First-principles data

DFT-PBEsol predicts that dicobalt boride (Co2B) in I4/mcm, No. 140 (at 5 GPa) has a cell volume per atom of 8.2 Å^3/atom. Measurements on Co2B (I4/mcm) at ambient pressure find a volume of 8.85 Å³/atom (diffraction).
PET-MAD-S 1.6 (machine-learned potential) predicts that CuRbF6 in R-3, No. 148 has a cell volume per atom of 15.0 Å^3/atom.
DFT-PBEsol predicts that Al5TaTi4 in P4/mmm, No. 123 (+0.8% biaxial strain parallel to (001)) has a cell volume per atom of 16.0 Å^3/atom.
DFT-PBEsol gives Ni3RuSiGe in P-6m2, No. 187 a cell volume per atom of 11.8 Å^3/atom.
DFT-r2SCAN gives AlSe2 in P1, No. 1 a cell volume per atom of 25.7 Å^3/atom.
PET-OMat-S (machine-learned potential) gives Pt3RhSr2Si4 in P-4m2, No. 115 a cell volume per atom of 18.4 Å^3/atom.
DFT-PBEsol predicts that Ga2Ag2MgSr in P-3m1, No. 164 has a cell volume per atom of 21.4 Å^3/atom.
MACE-MPA-0 (machine-learned potential) predicts that FeNi4Zn2Sn in P4/mmm (remark: not the ground state; doubtful: it relaxed to a cell whose proportions differ from the given one's by over 8%) has a cell volume per atom of 12.9 Å^3/atom.
DFT-PBEsol predicts that Cu4BaAs2 in R-3m, No. 166 (-1.6% biaxial strain parallel to (0001)) has a cell volume per atom of 17.0 Å^3/atom. Measurements on unstrained Cu4BaAs2 (R-3m) find a volume of 18.09 Å³/atom (diffraction).
DFT (LDA) predicts that Ti5Te4 in I4/m, No. 87 (at 1.5 GPa) has a cell volume per atom of 20.1 Å^3/atom. Experiment gives Ti5Te4 (I4/m) at ambient pressure a volume of 21.65 Å³/atom (diffraction).
optB88-vdW predicts that Ba3BiAs4 in Immm (+1.5% uniaxial strain along [001]) has a cell volume per atom of 35.1 Å^3/atom.
PET-OMat-S (machine-learned potential) predicts that Mo8W in I4/mmm, No. 139 has a cell volume per atom of 15.8 Å^3/atom.
PET-MAD-S 1.6+D3(BJ) (machine-learned potential) predicts that SiCl3 in R-3 (-0.8% biaxial strain in the (0001) plane) has a cell volume per atom of 28.2 Å^3/atom.
DFT-PBEsol predicts that Nb2Mo5 in I4/mmm has a cell volume per atom of 15.9 Å^3/atom.
PET-OMat-S (machine-learned potential) predicts that Ni4Co15Fe in P4/mmm, No. 123 (at 2.5 GPa) has a cell volume per atom of 10.7 Å^3/atom.
DFT-PBEsol gives SnPb3S4 in C2/c, No. 15 a cell volume per atom of 25.1 Å^3/atom.